[MACE-MPA-0 (machine-learned potential)] MoFeAl6 (space group #12), (100)-plane biaxial strain: -2.4%: volume = 13.6 Å³ per atom
[MEAM (force field)] Mn2Fe3Ni5 (space group #10), (001)-plane biaxial strain: +3% (remark: doubtful: it relaxed to a cell whose proportions differ from the given one's by over 8%): volume = 12.0 Å³ per atom
[PBE] Ru2NiCu (space group #8), in the unit cell of Co2NiCu: theoretical bandgap energy = 0.00 eV
[optB88-vdW] CoNi2Mn (space group #10): magnetic moment per atom = 1.19 Bohr magnetons per atom
[PET-MAD-S 1.6 (machine-learned potential)] K2Pb2PSb (space group #156), in the unit cell of K2Sn2PSb: bulk modulus = 30 GPa
[r2SCAN] BN (boron nitride), sheet, +2.4% uniaxial strain along the shortest lattice vector, other dimensions fixed: lowest optical phonon frequency at Γ (imaginary shown as negative) = 831.2 1/cm
[GLLB-SC] wurtzite ZnS (space group P63mc): direction-averaged hole mass mh (harmonic mean) = 0.447 m₀ [lab value: hole mass 1.4 m_e (along c, top)]
[PBE] AgAl5Se8 (space group #216): unit-cell edge length a = 10.79 Å, mass per unit volume = 4.620 g/cm³, mean NN distance = 2.508 Å